Computed values

orthorhombic CuGaSeS in I2₁2₁2₁ by HSE → calculated band gap 1.80 eV [measured: CuGaSeS (I-42d): optical gap = 1.92 eV (temperature not clearly stated, probably 77 K, absorption)]
Aurivillius-phase BaBi₂Ta₂O₉ in I4/mmm by Meep, on r2SCAN with the gap of HSE06 → metalens zone efficiency at 532 nm 48 %
L21 MgNi₂Sb by G₀W₀@r2SCAN → G0W0 electron lifetime at 2 eV 12.9 fs, G0W0 electron inelastic mean free path at 2 eV 9.1 nm, G0W0 electron inelastic mean free path at 5 eV 3.3 nm, quasihole lifetime at 2 eV from one-shot GW 3.2 fs, G0W0 hole inelastic mean free path at 2 eV 0.44 nm
trigonal Bi₄In₂S₉ in P3̄c1 by AMSET without the carriers' screening of phonons (r2SCAN's bands fitted to HSE06's, with spin-orbit coupling) → μe (AMSET, 900 K) 10 cm2/V·s, AMSET-calculated power factor (PF) at 900 K, maximised over electron concentration 3.2 μW/(cm K²), AMSET thermopower at n = 10¹⁹ cm⁻³ and T = 900 K -333 uV/K, maximum figure of merit zT under electron doping at 900 K using an assumed lattice thermal conductivity 0.25, AMSET electron mobility along the second-best axis at 900 K 14 cm2/V·s, inverse electron lifetime due to polar phonons in the impurity-free crystal at 900 K 285.6 per ps
2H-LiTaS₂ by r2SCAN+rVV10 → average volume per atom 15.5 Å³/atom
rock-salt InAs in Fm3̄m, (100) surface by r²SCAN → specific surface energy 0.42 J/m2 [measured: InAs (F-43m): surface energy = 0.43 J/m² (single crystal, (110) face, indentation)]
LiZnP in F-43m by HSEsol → heat of formation -0.64 eV per atom
tetragonal CaCdSn₂As₄ in I4̄, (100) surface by r2SCAN+rVV10 → VBM depth below vacuum 4.87 eV
D022 VAl3 in I4/mmm by r²SCAN → shear modulus of elasticity 111 GPa, Young's modulus of elasticity 260 GPa
Cu2CdSnSeS3 in Cm by HSE → HSE06 birefringence at 248 nm 0.121, HSE06 refractive index at 248 nm 2.90
orthorhombic TiWTc in Cmcm by r²SCAN → ρ_calc 11.97 g/cc, ΔE vs. competing phases -8 meV/atom, cohesive energy Ec 6.71 eV per atom, density of states at the Fermi level 0.41 per eV per atom
monoclinic Bi₃O₂S₃ in C2/m, wavelength: 980, thickness: 1500, diameter: 20, bias: 2, gap: HSE06, bands: hse06 by AMSET (on HSE06's bands) → electron mobility in the photodiode 121.3 cm2/V·s, hole drift mobility in the photodiode 12.9 cm2/V·s
CuGa2O4 in I41/amd by r2SCAN+U → bulk modulus 188 GPa
orthorhombic DyAlGe in Cmcm by phonons alone in PBEsol, at 300 K → electron MFP at room temperature 11.7 nm
magnesite (MgCO3) in R-3c by r2SCAN+rVV10 → heat of formation -2.26 eV per atom [measured: formation enthalpy = -1115 kJ/mol (298 K)]
beta-BiFeO3 in Pnma by r²SCAN → shear modulus of elasticity 73 GPa, Young's modulus of elasticity 192 GPa
trigonal Y₂Rh₃In in P3̄m1 by r²SCAN → spin polarization of the current (negative for minority spin) 0.00 %, ωp,min over all directions 2.86 eV, largest plasma energy ħω_p along any direction 2.98 eV, ρλ product 27.5 10⁻¹⁶ Ω m², ρ0λ along the optimal transport axis 26.7 10⁻¹⁶ Ω m², ρλ along the worst axis 29.2 10⁻¹⁶ Ω m²
tetragonal Ti₆Ga₂C in P4/mmm by r²SCAN → calculated band gap 0.00 eV
tetragonal ordered ZnTe₀.₅S₀.₅ in I4̄2d, temperature: 300 by r2SCAN+rVV10 → phonon thermal conductivity along the c axis at room temperature from r2SCAN Boltzmann transport calculations 14.00 W/m·K
orthorhombic LiLa₄CuO₈ in Cmmm by HSE → highest zone-centre vibrational wavenumber from HSE06, excluding the LO shift 721 cm^-1 [measured: La2Li0.5Cu0.5O4 (alloy, I4/mmm): highest zone-centre phonon = 710 cm⁻¹ (infrared transmission of powder in KBr)]
cubic SrTl₇ in Fm3̄m by r²SCAN → net magnetic moment μ 0.00 Bohr magnetons per atom
monoclinic NaSbS₂ in C2/m by r2SCAN+rVV10 → average volume per atom 22.9 Å³/atom [measured: NaSbS2 (P-1): volume = 23.95 Å³/atom (diffraction)]
rhombohedral CdAlSbSe in R3m by a fit to the RPA's screening (on r2SCAN's bands) → range-separation parameter μ 1.14 Å⁻¹
tetragonal MnGa₂ in P4/mmm by r2SCAN, harmonic → softest optical mode frequency at the Γ point (r2SCAN, negative for an unstable mode) 94 cm^-1, largest vibrational wavenumber at the Brillouin-zone centre (r2SCAN, LO shift omitted) 229 cm^-1, ω_min at cell-doubling q-points (r2SCAN, negative if imaginary) 44 cm^-1, softest unstable phonon frequency calculated with the r2SCAN functional (negative, or 0 if there is none) 0 cm^-1, maximum phonon frequency (r2SCAN) 261 cm^-1, r2SCAN phonon frequency averaged over all modes 154 cm^-1
3R-CaGe₂, (112̄6) surface by r2SCAN+rVV10 → specific surface energy 1.13 J/m2
ThCu2Si2 in I4/mmm by r²SCAN → heat of formation -0.60 eV per atom
La2Pt4Cu3 in Cmce by r²SCAN → r2SCAN-calculated λ × mean-squared phonon energy 46 meV², α²F-weighted log-average phonon energy from r2SCAN 9.4 meV
KCu4MgV3O13 in P21/m by r2SCAN+U → maximum zone-center phonon frequency without the nonanalytic correction 962 cm^-1, relative contribution of the strongest band to the total infrared intensity 10 %, integrated intensity of the strongest infrared band 1586 km/mol per formula unit, volume-normalized sum of all IR mode intensities 61.17 km/mol per Å³, ν (strongest IR line) 621 cm^-1
monoclinic KIn₂Sb₂ in C2/m by r2SCAN+rVV10 → ρ_calc 5.04 g/cc, ΔE vs. competing phases 39 meV/atom, cohesive energy Ec 2.70 eV per atom, density of states at the Fermi level 0.17 per eV per atom
tetragonal La₂Pd₄GaGe₃ in P4̄m2, (101) surface by r²SCAN → specific surface energy 1.26 J/m2
orthorhombic YVO₂(SeO₃)₂ in Aem2 by HSE → calculated band gap 2.54 eV [measured: band gap = 2.7 eV (powder, UV-vis diffuse reflectance)]
orthorhombic Si₂Se in Ama2, temperature: 300, grain: 20 by r²SCAN → largest principal value of the r2SCAN BTE lattice thermal conductivity tensor at room temperature 15.75 W/m·K, mean κ_lat at room temperature with no phonon–isotope scattering (r2SCAN phonon BTE) 15.26 W/m·K, Γ_4ph/Γ_total of heat-carrying phonons at room temperature (r2SCAN, BTE) 8.7 %, mean free path above which phonons carry half of the heat at room temperature (Boltzmann transport, r²SCAN) 50.3 nm, BTE-calculated LTC along the a axis at room temperature using r2SCAN 13.20 W/m·K, lattice thermal conductivity along the b axis at room temperature (BTE, r2SCAN) 15.75 W/m·K